Mg3Pd2Sn (P4/mmm); DFT-r2SCAN; B$_{0}$: 72 GPa
Hf3ZrSe8 (R-3m); r2SCAN+rVV10; electron effective mass m*: 0.49 mₑ
Ba$_{2}$ZnSn$_{3}$ (Fmmm); DFT-r2SCAN; Drude plasma energy ħΩ_p: 2.97 eV; v$_{F}$,rms: 5.04 ×10⁵ m/s; ρ$_{0λ}$ product: 31.6 ×10⁻¹⁶ Ω m²; minimum plasma frequency: 1.28 eV; ω$_{p}$,max: 3.79 eV; best-axis ρλ: 20.3 ×10⁻¹⁶ Ω m²
NaHgSb (P6$_{3}$mc); r2SCAN+rVV10; maximum ρλ over the transport axes: 393 ×10⁻¹⁶ Ω m²
CaPdGe (P$\bar{6}$2m); DFT-r2SCAN; Ge quadrupolar coupling constant C$_{Q}$ (absolute value): 31.5 MHz; highest ν$_{NQR}$(Ge): 5.15 MHz
HfTi$_{2}$O (Cmmm); DFT-r2SCAN; shear modulus: 107 GPa; elastic modulus: 263 GPa; Poisson ratio: 0.23; calculated density: 8.31 g cm⁻³; inverse volume compressibility: 160 GPa; universal anisotropy index (5G_V/G$_{R}$ + K$_{V}$/K$_{R}$ − 6): 0.11
YNiGa (Pnma); DFT-r2SCAN; interband part of Im ε(ω) at a photon energy of 3 eV: 11; interband part of Im ε(ω) at a photon energy of 5 eV: 6.8
Ba$_{2}$AgZn$_{3}$Ge$_{4}$ (P$\bar{4}$m2); DFT-r2SCAN; λ$_{dip}$ (reflectance): 680 nm; reflectivity at the dip: 43 %
TlV$_{3}$O$_{6}$(SeO$_{3}$)$_{2}$ (P6$_{3}$); DFT-r2SCAN; formation enthalpy: -1.8 eV atom⁻¹
C14H14Cl2N2OZn (P-1); r2SCAN+rVV10; Bader volume averaged over N sites: 13.5 Å3; Bader volume averaged over H sites: 6.3 Å3; Bader volume averaged over Zn sites: 12.2 Å3; Bader volume averaged over C sites: 10.0 Å3; Bader volume averaged over O sites: 14.6 Å3; Bader volume averaged over Cl sites: 33.6 Å3
Ba$_{5}$PbS$_{6}$ (C2/m); r2SCAN+rVV10; ratio of bulk modulus to shear modulus: 1.84; longitudinal sound velocity v$_{L}$: 4.19 km s⁻¹; transverse acoustic velocity: 2.35 km s⁻¹; average elastic wave velocity v$_{m}$: 2.62 km s⁻¹; θ$_{Debye}$: 246 K; κ$_{L}$,min: 0.50 W/m·K
NiSbO$_{4}$ (Imma); r2SCAN+U; formation energy relative to the convex hull: 216 meV/atom; calculated density: 5.44 g cm⁻³; formation energy with SOC: -1.200 eV atom⁻¹
Hf3Zr3Co4 (Amm2); DFT-r2SCAN; density of states at the Fermi energy: 0.90 per eV per atom
mercury telluride (HgTe) (Pnma); r2SCAN+rVV10; atomic volume: 33 Å^3/atom; vs expt.: HgTe (F-43m): volume 33.50 Å³/atom (diffraction)
K$_{4}$(CO$_{3}$)$_{2}$·3H$_{2}$O (C2/c); r2SCAN+rVV10; formation energy relative to the convex hull: 0.0 meV/atom; cohesive energy per atom: 4.39 eV atom⁻¹; calculated density: 2.28 g cm⁻³; vs expt.: density 2.13 g/cm³ (monoclinic)
SrCr$_{3}$(BO$_{3}$)$_{4}$ (R32); r2SCAN+U (remark: metallic, and in good metals electrons carry most of the heat); ratio of bulk modulus to shear modulus: 2.33; longitudinal sound velocity v$_{L}$: 8.29 km s⁻¹; transverse acoustic velocity: 4.33 km s⁻¹; average elastic wave velocity v$_{m}$: 4.85 km s⁻¹; θ$_{Debye}$: 673 K; κ$_{L}$,min: 2.1 W/m·K